rock-salt PbSe (Fm-3m), -1.5% biaxial strain in the (111) plane | GFN1-xTB (tight binding) | strain energy per atom: 3.084 meV/atom | average of the two in-plane principal stresses (tension taken as positive): -1.219 GPa
wurtzite InP (P6_3mc, #186) | PET-OMAD-S (machine-learned potential) | bulk modulus B_0: 63 GPa [lab value: InP (F-43m): bulk modulus 71 GPa (from measured elastic constants)]
ordered Hf0.75Ti0.25N (P4/mmm, #123) | DFT (LDA) | average volume per atom: 10.7 Å³ per atom
Al2InN3 (P-3m1, #164) | PET-MAD-S 1.6 (machine-learned potential) | formation energy: -0.84 eV/atom